PBEsol predicts that CuHf (Pm-3m, #221) has a bulk elastic modulus of 142 GPa.
PBEsol gives Sb4Te3 (R-3m, #166) a bulk elastic modulus of 44 GPa.
PET-OMat-S (machine-learned potential) gives B2 NiAl (Pm-3m) a bulk elastic modulus of 158 GPa. In the lab, NiAl (Pm-3m) shows a bulk modulus of 158 GPa.
SevenNet-l3i5 (machine-learned potential) predicts that VNiSi (P-62m, #189) (remark: not the ground state) has a bulk elastic modulus of 210 GPa.
PET-OMAD-S (machine-learned potential) gives Al5SeS4 (Immm, #71) (at the lattice parameters of Sc5SeS4) a bulk elastic modulus of 59 GPa.
PET-OMat-S (machine-learned potential) gives Sc3FeN (Pm-3m, #221) a bulk elastic modulus of 94 GPa.
PBEsol gives HfZr4Hg (P4/mmm, #123) (at the lattice parameters of HfZr4Zn) a bulk elastic modulus of 122 GPa.
PBEsol predicts that RbLi3Ta4O12 (Im-3, #204) has a bulk elastic modulus of 133 GPa.